{"formula": "CuAgTi₂", "sg": "#99", "xc": "PET-OMAD-S (machine-learned potential)", "G_H [GPa]": 56.58, "modulus of elasticity (Hill average) [GPa]": 147.9, "C11 [GPa]": 167.6, "C12 [GPa]": 123.4, "C13 [GPa]": 99.20, "C33 [GPa]": 172.6}
{"formula": "(112̄0)-oriented AlLiS₂ surface", "sg": "#160", "case": "5.6 Å film", "xc": "vdW-DF-cx", "remark": "doubtful: it includes the strain energy of another functional's geometry", "γ_surf [J/m²]": 0.62}
{"formula": "MoRe3S4Te4", "sg": "R3m", "xc": "r2SCAN+D3(BJ)", "remark": "doubtful", "mean density of states in a window of roughly ±0.4 eV centred on E_F [states/eV per atom]": 0.252}
{"formula": "MgCaO2", "sg": "R-3m", "xc": "PBEsol", "formation energy [eV per atom]": -2.85}
{"formula": "Sb₂SeTe₂", "sg": "#160", "case": "2D form, 2 layers", "xc": "HSE06", "remark": "doubtful", "electron affinity (EA) [eV]": 4.08}
{"formula": "SrTe", "case": "thin film exposing the (001) face, about 13 Å thick, with Sn for the outermost Sr", "xc": "PW91", "IP [eV]": 4.48}
{"formula": "Si₄Ge₃C", "sg": "#215", "case": "Mg dopant on a Si site, 1 in 16", "xc": "PBE", "unit cell dimension a [Å]": 5.316, "average distance from the dopant atom to the nearest neighboring atom [Å]": 2.152, "volumetric strain based on volume per atom [%]": 0.943}
{"formula": "(001)-oriented rock-salt ScN surface", "case": "6.8 Å film", "xc": "r2SCAN", "remark": "doubtful: it includes the strain energy of another functional's geometry", "γ_surf [J/m²]": 1.39}
{"formula": "(110)-oriented NiPtFe₂ surface", "sg": "#47", "case": "6.4 Å film", "xc": "PBE", "mean nearest-neighbour (NN) spacing [Å]": 2.523, "film thickness measured between the outermost atomic centers [Å]": 4.349, "separation of the closest pair of atoms [Å]": 2.486}
{"formula": "CrTiN2", "sg": "P4/mmm", "case": "C substituting for N (next to 2 Cr and 4 Ti), 1 in 16", "xc": "PBE", "remark": "doubtful: the average over energy may be far from the value at the Fermi level itself, and can even change the other way", "mean density of states in a window of roughly ±0.4 eV centred on E_F [states/eV per atom]": 0.418, "spin polarization around the Fermi energy [%]": 5.23}
{"formula": "AlZnScO₄", "sg": "#160", "case": "neutral vacancy on the O sublattice (next to 3 Sc and 1 Zn), under -3% of biaxial strain in the (0001) plane (on the ordered crystal's own axes), 28-atom cell, from the pure elements", "xc": "r2SCAN+D3(BJ)-ATM", "defect formation enthalpy ΔH_f [eV]": 6.01}
{"formula": "(100)-oriented ordered AlAs₀.₅Sb₀.₅ surface", "sg": "#115", "case": "19.1 Å film", "xc": "HSEsol", "calculated band gap [eV]": 1.25}
{"formula": "ordered In₀.₅Ga₀.₅Sb", "sg": "#156", "xc": "PBE", "unit cell dimension a [Å]": 4.531, "c lattice constant [Å]": 7.479, "calculated density [g/cm3]": 5.345, "mean nearest-neighbour (NN) spacing [Å]": 2.745, "separation of the closest pair of atoms [Å]": 2.704}
{"formula": "ordered W₀.₅Mo₀.₅Se₂", "sg": "#164", "case": "neutral Se on the W site, 36-atom cell, from the pure elements", "xc": "PBE+D3(BJ)", "defect formation enthalpy ΔH_f [eV]": 4.67}
{"formula": "(112̄0)-oriented PtTe₂ surface", "sg": "#164", "case": "4.1 Å film", "xc": "PBE", "work function [eV]": 4.22, "lab value": "PtTe2 (1T, P-3m1): work function = 4.65 eV (single crystal, (001) face, ultraviolet photoelectron spectroscopy)"}
{"formula": "InS", "sg": "#160", "xc": "PBE+D3(BJ)", "formation energy [eV per atom]": -0.59, "lab value": "InS (Pnnm): formation enthalpy = -33 kcal/mol, or -0.716 eV/atom (298 K)"}
{"formula": "GeSi2", "sg": "P-3m1", "xc": "LDA", "calculated direct band gap [eV]": 1.101}
{"formula": "Pb₂SnCa", "sg": "#123", "case": "Sr dopant on a Ca site, 12.5% Sr", "xc": "r2SCAN", "unit cell dimension a [Å]": 4.873, "c lattice constant [Å]": 4.885, "mean distance between the dopant and its 12 nearest neighbours [Å]": 3.499, "volumetric strain based on volume per atom [%]": 0.538}
{"formula": "(010)-oriented monoclinic Ga₂S₃ surface", "case": "13.1 Å film", "xc": "AM05", "calculated band gap [eV]": 1.77, "lab value": "bulk Ga2S3 (Cc): band gap = 3.2 eV"}
{"formula": "Al₂Hf₅C₃", "sg": "#166", "case": "neutral vacancy on the Al sublattice, 30-atom cell, from the pure elements", "xc": "PBE", "defect formation enthalpy ΔH_f [eV]": 2.87}
{"formula": "Mn₃Cd₂Te₅", "sg": "#8", "case": "Bi dopant on a Mn site (site 3 of 3), 1 in 9", "xc": "WC", "remark": "not the ground state", "total spin moment per cell [μ_B]": 39, "maximum local spin moment [μ_B]": 4.732}
{"formula": "VBiP₂Br₂", "sg": "#6", "case": "neutral vacancy on the P sublattice (next to 2 V), 24-atom cell", "xc": "PBE+D3(BJ)", "mean density of states in a window of roughly ±0.4 eV centred on E_F [states/eV per atom]": 0.471, "spin polarization around the Fermi energy [%]": 59.09, "total spin moment per cell [μ_B]": 3.044, "maximum local spin moment [μ_B]": 0.808}
{"formula": "Pt₄SSe₃Te₄", "sg": "#156", "xc": "WC", "mean density of states in a window of roughly ±0.4 eV centred on E_F [states/eV per atom]": 0.349}
{"formula": "(001)-oriented Co₂Fe₂Mn surface", "sg": "#71", "case": "18.4 Å film", "xc": "PBEsol", "remark": "doubtful", "γ_surf [J/m²]": 3.02}
{"formula": "(112̄0)-oriented AlGaPSb surface", "sg": "#160", "case": "4.1 Å film", "xc": "PBEsol", "mean nearest-neighbour (NN) spacing [Å]": 2.380, "film thickness measured between the outermost atomic centers [Å]": 2.962, "separation of the closest pair of atoms [Å]": 2.301}
{"formula": "SnZnN₂", "sg": "#160", "case": "Sb dopant on a Sn site, 1 in 7", "xc": "PBE", "unit cell dimension a [Å]": 3.442, "c lattice constant [Å]": 16.59, "mean distance between the dopant and its 4 nearest neighbours [Å]": 2.075, "volumetric strain based on volume per atom [%]": 0.763}
{"formula": "AlGa₂N₃", "sg": "#71", "case": "Ti dopant on a Ga site, 1 in 10", "xc": "PBEsol", "substitutional energy [eV]": -2.03}
{"formula": "rock-salt KCl", "sg": "#225", "case": "Na dopant on a K site, 1 in 16", "xc": "PBE+D3(BJ)", "substitutional energy [eV]": 0.53}
{"formula": "NiCoFe", "sg": "#107", "xc": "PBEsol", "net magnetic moment μ [μB/atom]": 1.59, "lab value": "Fe0.3333Co0.3333Ni0.3333 (alloy, Fm-3m): saturation moment per atom = 1.7 μB (5 K, SQUID magnetometry)"}
{"formula": "Na2Li2Ta3NbO12", "sg": "R3", "xc": "MACE-MPA-0 (machine-learned potential)", "C44 [GPa]": 55.71, "max. Γ phonon freq. (computed cell) [cm^-1]": 907.9, "energy relative to the composition-weighted average of NaLiTa₂O₆ and NaLiNb₂O₆ in their R3 forms [meV per atom]": -0.481, "Voigt-Reuss-Hill Poisson ratio ν_VRH": 0.241, "polycrystalline longitudinal sound velocity [km s⁻¹]": 5.443, "polycrystalline transverse sound velocity [km s⁻¹]": 3.180}
{"formula": "CdAs₂O₆", "sg": "#162", "xc": "PBEsol", "formation energy [eV per atom]": -1.36}
{"formula": "(100)-oriented RuTaN surface", "sg": "#129", "case": "4.5 Å film", "xc": "PBE", "work function [eV]": 4.33}